[hybrid DFT (HSE06)] cubic germanium(II) sulfide (Fm-3m): atomic volume = 19.5 Å³/atom; vs measured: GeS (Pnma): volume 20.48 Å³/atom (diffraction)
[DFT (PBEsol)] SrCa2LaNi (P4/mmm): atomic volume = 34.7 Å³/atom
[SCAN+rVV10] mercury(II) selenide (R3m): atomic volume = 28.9 Å³/atom; vs measured: HgSe (F-43m): volume 28.07 Å³/atom (diffraction)
[MACE-MPA-0 (machine-learned potential)] IrNi2Ge4 (R-3m): atomic volume = 15.5 Å³/atom
[PET-OMat-S (machine-learned potential)] Ti4CoNi7 (P2/m): atomic volume = 12.4 Å³/atom
[DFT (PBEsol)] intermetallic MgNi2Ga (P4/mmm): atomic volume = 12.5 Å³/atom
[r2SCAN+SOC] CaLaIrIn (Amm2): atomic volume = 27.0 Å³/atom
[hybrid DFT (HSE06)] intermetallic RbCsAuBi (Ama2): atomic volume = 43.0 Å³/atom